Simulation summary

compound  symmetry  case  method  remark  volume per atom [Å³ per atom]  observed
Cd3SeTe2  I-4m2  at 4.5 GPa  bond-order (force field)  -  28.7  -
In2ClBr  R-3m  -  DFT (PBEsol)  -  32.4  -
Sn2CdP2 (tin cadmium phosphide)  P4mm  at 10 GPa  DFT (PBEsol)  -  23.3  -
Ga4PAs2Sb  Cm  -  DFT (PBE)  -  25.0  -
wurtzite LiBr  -  -  DFT (PBE)  -  25.7  LiBr (Fm-3m): volume = 20.81 Å³/atom (diffraction)
Zr2CoCu  Pm  +0.75% uniaxial strain along [001]  SevenNet-l3i5 (machine-learned potential)  -  17.1  -
HgS (mercury sulfide)  P6_3/mmc  -  PBE+D3(BJ)  -  21.2  HgS (F-43m): volume = 25.05 Å³/atom (diffraction)
ScCl3 (scandium chloride)  P6_3/m  -  MACE-MPA-0 (machine-learned potential)  doubtful: it relaxed to a cell whose proportions differ from the given one's by over 8%  34.7  ScCl3 (R-3): volume = 26.11 Å³/atom (293 K, diffraction)
Sc3FeSi2 (scandium iron silicide)  Pnma  -  DFT (PBE)  -  17.6  -
Al-Nb-Co compound AlNbCo6  P4/mmm  -  DFT-LDA  -  10.8  -
TaVC2 (tantalum vanadium carbide)  P6_3mc  -  PET-MAD-S 1.6 (machine-learned potential)  -  12.1  -
Nb5C6 (niobium carbide)  P6_3/mcm  -  DFT (PBEsol)  -  11.7  -